- Mg2ZnAs2 [P3m1], -2.25% biaxial strain in the (0001) plane: DFT-HSE06 theoretical electronic band gap 1.17 eV
- ordered Sn0.4Si0.2Ge0.4 [R3m, no. 160], under 6 GPa pressure: DFT-HSE06 theoretical electronic band gap 0.00 eV
- W4Ti2C3Si3 [P3m1, no. 156]: DFT (LDA) theoretical electronic band gap 0.00 eV
- InAl4Sb5 [I-4]: HISS+SOC theoretical electronic band gap 1.69 eV
- Lu2Ge2O7 [C2/m, no. 12], constrained to the Lu2Si2O7 lattice: DFT-HSE06 theoretical electronic band gap 6.00 eV
- ScPtNiCu [Pmmm]: HSE03 theoretical electronic band gap 0.00 eV
- Mo3S3Se2Te [P3m1], +1.6% uniaxial strain along [1-100], other dimensions held: r2SCAN+D3(BJ) theoretical electronic band gap 0.00 eV
- SrNiIn3 [Fmm2]: AM05 theoretical electronic band gap 0.00 eV
- B-Ta2O5 [C2/c, no. 15], under 3 GPa pressure: r2SCAN+rVV10+SOC theoretical electronic band gap 3.74 eV [experiment: Ta2O5 (Amm2) at ambient pressure: band gap 4.0 eV (powder, diffuse reflectance)]
- rubidium gold chloride Rb4AuCl3 [Cmmm, no. 65]: DFT-HSE06 theoretical electronic band gap 3.96 eV
- ordered SnS1.5Se0.5 [Imm2, no. 44]: DFT-HSE06 theoretical electronic band gap 1.57 eV
- Ga2Al4N5As [Cm]: DFT-r2SCAN theoretical electronic band gap 0.00 eV